We ran PBEsol on a sheet of GeBiInS4 (remark: doubtful: the gap is so narrow that the bands may be inverted) and found that its hole eff. mass (directional harmonic avg.) is 0.705 m₀.
When Y2CdZrO6 in P2_1/c, monoclinic (ε = +3% along [100], all other strain components zero) is calculated with PBE (remark: doubtful), the energy difference ΔE with respect to the unstrained lattice is 2.898 meV atom⁻¹.
We ran r2SCAN on GeSn3O8 in C2/m and found that its average volume per atom is 11.4 Å^3/atom.
When Ba4HfSnZr2O12 in P4/mmm, tetragonal is calculated with LDA (remark: doubtful), the electron effective mass m* is 0.51 m₀.
Measurements on unstrained PbTiO3 (P4mm) find a volume of 12.62 Å³/atom (298 K, diffraction). We ran PBEsol on lead titanate in P4mm, tetragonal ((001) biaxial strain, ε = +3.6%) and found that its average volume per atom is 12.7 Å^3/atom.
We ran PET-OMat-S (machine-learned potential) on TiZn2 in P6_3/mmc, hexagonal (uniaxial [11-20] strain of -0.5%) and found that its energy difference ΔE with respect to the unstrained lattice is 0.199 meV atom⁻¹ and its uniaxial stress (+ tensile, − compressive) is -0.818 GPa.
When Co4Mn3Al in Im-3m, cubic is calculated with optB88-vdW, the near-Fermi-level density of states (DOS, window half-width ≈ 0.2 eV) is 0.603 states/eV per atom, the spin polarization P close to the Fermi level is 83.50 % and the largest local magnetic moment (spin contribution) is 2.701 Bohr magnetons.
When Ti5NiBSi2 in Amm2, orthorhombic is calculated with WC, the near-Fermi-level density of states (DOS, window half-width ≈ 0.2 eV) is 0.948 states/eV per atom.
When potassium hexachlorotungstate(IV) in Fm-3m, cubic is calculated with PBE, the average volume per atom is 27.7 Å^3/atom.
We ran GW (G0W0@PBE) on CuAu-ordered Ga0.5Al0.5N in P-4m2, tetragonal ((110) biaxial strain, ε = -1.5%) and found that its calculated band gap is 3.90 eV.
When VCrO3 in R32 is calculated with PBE (remark: not the ground state), the largest local magnetic moment (spin contribution) is 2.495 Bohr magnetons.
We ran PBE on Ga3PAs2 in P3m1 and found that its electron effective mass m* is 0.03 m₀.
When MoGe3 in Pm-3n is calculated with PBE, the average volume per atom is 16.3 Å^3/atom.
When KB2C6 in Amm2, orthorhombic (uniaxial [010] strain of +0.5%) is calculated with PBE, the average volume per atom is 14.1 Å^3/atom.
When ordered Zn0.875Mg0.125 in P-6m2, hexagonal is calculated with PBE, the average volume per atom is 15.0 Å^3/atom.
We ran SCAN on rhombohedral barium titanate ((10-10) biaxial strain, ε = -0.8%) (remark: doubtful) and found that its hole eff. mass (directional harmonic avg.) is 1.281 m₀.